{"formula": "rock-salt YAs", "sg": "Fm-3m", "xc": "HSE06", "volume [Å³/atom]": 24.6, "lab value": "volume 24.21 Å³/atom (diffraction)"}